Computed values

NaSr6Nb16O32 (Pmm2) by r2SCAN meta-GGA => formation energy -2.81 eV per atom
Mo<sub>2</sub>O<sub>3</sub> (R-3c, #167), element: Mo by PBEsol+U+V (U and V by linear response) => largest moment of an atom by PBEsol+U+V 1.69 μB
CoNiRhZn (F-43m, #216) by r2SCAN meta-GGA => largest atomic moment 2.24 μB, magnetisation 0.71 T, size of the spin polarisation at Fermi level 87 %, lead of parallel spins over the best other order 63 meV per magnetic atom
ThN<sub>2</sub> (C2/m, #12) by r2SCAN meta-GGA => volume 15.8 Å³ per atom
ordered MgTe<sub>0.5</sub>S<sub>0.5</sub> (Pnma, #62) by r2SCAN meta-GGA => shear modulus 16 GPa, Young's modulus 43 GPa
ZrSnSe4 (Cmc21) by rev-vdW-DF2 => formation energy -0.84 eV per atom
PbTiO<sub>4</sub> (C2/c, #15) by G0W0@r2SCAN => calculated band gap by G0W0 2.61 eV
Pt<sub>6</sub>InGa<sub>5</sub>(11-20) (P-62m, #189), slab: large by RPBE => adsorption energy of H by RPBE -0.20 eV
Na<sub>2</sub>S<sub>2</sub>O<sub>7</sub> (P-1, #2) by r2SCAN meta-GGA => density 2.64 g/cm³, energy above competing phases -89 meV/atom, cohesive energy 4.29 eV/atom; vs experiment: density = 2.658 g/cm³ (298 K)
IrPt3Si2 (P-4m2) by DFT (PBEsol) => shear modulus 93 GPa, Young's modulus 247 GPa
CuAl3PN5 (C2221) by r2SCAN meta-GGA => density 4.07 g/cm³, energy above competing phases 24 meV/atom, cohesive energy 5.31 eV/atom
Tm<sub>4</sub>Y<sub>3</sub>P<sub>3</sub>S<sub>6</sub> (P31m, #157) by r2SCAN+rVV10 (remark: 4f moments left out) => magnetic moment 0.00 μB per atom
antiperovskite Fe<sub>3</sub>ZnC(1 1 0) by r2SCAN meta-GGA => work function 4.38 eV
chalcopyrite CuGaTe2 (I-42d) by HSE06+D3 => calculated least direct gap 1.57 eV, calculated band gap with spin-orbit coupling 1.33 eV, density 6.15 g/cm³, energy above competing phases -46 meV/atom; vs experiment: band gap = 1.2 eV, band gap = 1.23 eV (chalcopyrite), density = 5.99 g/cm³ (chalcopyrite)
Na<sub>2</sub>Ni<sub>2</sub>Mo<sub>3</sub>O<sub>12</sub> (Pna2<sub>1</sub>, #33) by r2SCAN+U => shear modulus 36 GPa, Young's modulus 89 GPa
Mg<sub>29</sub>In<sub>2</sub>Te<sub>32</sub> (P-42m, #111) by r2SCAN+rVV10 => magnetic moment 0.00 μB per atom
Ca3Pr22C8Br40 (P-1) by r2SCAN+rVV10 => volume 29.9 Å³ per atom
La3GaOS5 (Pnma) by r2SCAN meta-GGA => bulk modulus 76 GPa
TaWC<sub>2</sub> (P6<sub>3</sub>/mmc, #194) by r2SCAN meta-GGA => formation energy -0.23 eV per atom
Nb11ReB12 (Pm) by r2SCAN meta-GGA => volume 11.3 Å³ per atom
ThZr<sub>2</sub>O<sub>6</sub> (C2/m, #12) by r2SCAN meta-GGA => density 6.40 g/cm³, energy above competing phases 72 meV/atom, cohesive energy 7.64 eV/atom
Pb<sub>4</sub>Fe<sub>3</sub>O<sub>8</sub>Cl (P4/mbm, #127) by r2SCAN+U => magnetic moment 0.00 μB per atom
Bi2O3 (Cmcm), (110) surface by r2SCAN meta-GGA => semilocal ionisation energy 5.51 eV, semilocal electron affinity 2.93 eV
Pb<sub>2</sub>ZrTiO<sub>8</sub>(0 1 0) (P2/c, #13) by r2SCAN+rVV10 (remark: about 0.3 eV more on a face of like energy) => semilocal ionisation energy 7.30 eV, semilocal electron affinity 5.02 eV